First-principles data

Q: What does a hybrid's calculation of manganese's light (HSE06 ΔSCF on r²SCAN+U's structure, scaled to measurement) give for hexagonal perovskite Ba₅Ta₄O₁₅ (ion: Mn4+)?
A: The energy of Mn⁴⁺'s ²E line is 1.80 eV.

Q: What does r2SCAN give for tetragonal ordered Zr₀.₂Ti₀.₈C (space group No. 87)?
A: The net moment is 0.0 μB/atom.

Q: What does HSE06 give for geikielite (magnesium metatitanate)?
A: The computed least direct gap is 5.34 eV.
In the lab, it shows a band gap of 3.7 eV (298 K).

Task: estimate the PBE result for the (101) facet of tetragonal La₂Tl (space group No. 139).
Answer: surface energy 0.8 J/m2